Ba3Pb3Nb4S16 (#12) by PBEsol -> calculated band-gap energy 1.44 eV
SnSi2O6 (#5), +2% [001] uniaxial strain, lateral dimensions fixed by HSE06@PBE -> calculated band-gap energy 5.20 eV
RuNiCuAl (#99), uniaxial strain ∥ [001]: -1% by PBEsol -> calculated band-gap energy 0.00 eV
AlTaO4 (#12), P-1 atomic arrangement with 65% mixed pairs by PBE0@PBE -> calculated band-gap energy 6.00 eV
Ni3Pd3InSn (#25) by r2SCAN -> calculated band-gap energy 0.00 eV
SnSi3O8 (#12) by MS2 -> calculated band-gap energy 3.90 eV
Ga3B3N4P2 (#187) by rev-vdW-DF2 -> calculated band-gap energy 0.00 eV
Zn2Ge3Pb3O8 (#99) by HSE06@PBE -> calculated band-gap energy 1.83 eV
BaSrHfSnO6 (#82) by PBEsol -> calculated band-gap energy 3.68 eV
γ-Mg2SiO4 by HSE06 -> calculated band-gap energy 6.92 eV [experimental value: Mg2SiO4 (forsterite, Pnma): band gap = 7.8 eV]
GeY2Sb2Te7 (#156), (0001) biaxial strain, ε = +1.5% by HSE06@PBE -> calculated band-gap energy 0.72 eV
wurtzite AlP (#186), uniaxial strain ∥ [11-20]: +1% by HSE06 -> calculated band-gap energy 2.52 eV [experimental value: unstrained AlP (F-43m): band gap = 2.45 eV (300 K, indirect)]
FeNiO3 (R-3) by PBEsol -> calculated band-gap energy 0.00 eV
Au2GeS3 (Cc) by HSE06 -> calculated band-gap energy 0.85 eV
ScInGa2O6 (#146), +2.4% biaxial strain in (0001), no Poisson relaxation by PBE -> calculated band-gap energy 2.19 eV
InAl2N3 (#119) by GW (G0W0 from PBE) -> calculated band-gap energy 2.92 eV
M-YTaO4 by HSE06@PBE -> calculated band-gap energy 5.99 eV [experimental value: band gap = 5.0 eV (transmittance)]
CdZnSn4O10 (#38) by HSE06@PBE -> calculated band-gap energy 2.36 eV
LiMg2Ag (Fm-3m), +1.5% uniaxial strain along [111] by r2SCAN -> calculated band-gap energy 0.00 eV
monoclinic InSe (C2/m) by GW (G0W0 from PBE) -> calculated band-gap energy 1.57 eV [experimental value: InSe (γ, R3m): band gap = 1.26 eV (single crystal, 300 K, direct)]
β-NaS by PBE0@PBE -> calculated band-gap energy 3.08 eV
Zn3P2 (#206), external pressure of 15 GPa by PBEsol (remark: doubtful: the gap is so narrow that the bands may be crossed or inverted) -> calculated band-gap energy 0.04 eV [experimental value: Zn3P2 (tetragonal, P42/nmc) at ambient pressure: band gap = 1.5 eV (direct)]
Ga3P2As (#115), uniaxial strain ∥ [100]: +1.5% by PBE0@PBE -> calculated band-gap energy 2.57 eV
RuRh (Cmmm), on the lattice of RuAg by PBE -> calculated band-gap energy 0.00 eV